Simulation summary

MgO (space group Fm-3m), +3% uniaxial strain along [111] / DFT-PBEsol / volume 10 Å³/atom [measured: unstrained MgO (Fm-3m): volume = 9.34 Å³/atom (diffraction)]
ordered In<sub>0.75</sub>Ga<sub>0.25</sub>Se<sub>0.5</sub>S<sub>0.5</sub> (space group P3m1, no. 156) / PBE+D3(BJ) / bulk modulus 30 GPa
ZrO<sub>2</sub> (space group P2<sub>1</sub>/c, no. 14), lattice parameters set to TiO<sub>2</sub> values / DFT-PBEsol / mean distance to the nearest neighbour 1.973 Å / mean distance from the Zr site to its 7 nearest neighbours 2.060 Å
GeSi2N4 (space group Pm), -3% uniaxial strain along [010] / GFN1-xTB (tight binding) / volume 12 Å³/atom
ordered In<sub>0.75</sub>Ga<sub>0.25</sub>Se<sub>0.75</sub>S<sub>0.25</sub> (space group P3m1, no. 156), under biaxial strain of +0.75% in the (0001) plane / HSE06@PBE / calculated smallest direct gap 0.953 eV
Sc2GaAlO6 (space group R3), on the lattice of In2GaAlO6 / SevenNet-0+D3(BJ) (machine-learned potential) / shear modulus (Hill average) 78.23 GPa / Young's modulus (Hill average) 201.5 GPa / elastic constant C11 289.9 GPa / elastic constant C12 121.9 GPa / elastic constant C13 90.87 GPa / elastic constant C33 247.1 GPa
NbPtSe2Te2 (space group Pm) / r2SCAN+D3(BJ) / volume 24 Å³/atom
SnSi<sub>2</sub>C<sub>3</sub> (space group P3m1, no. 156) / rev-vdW-DF2 / formation energy 0.6 eV/atom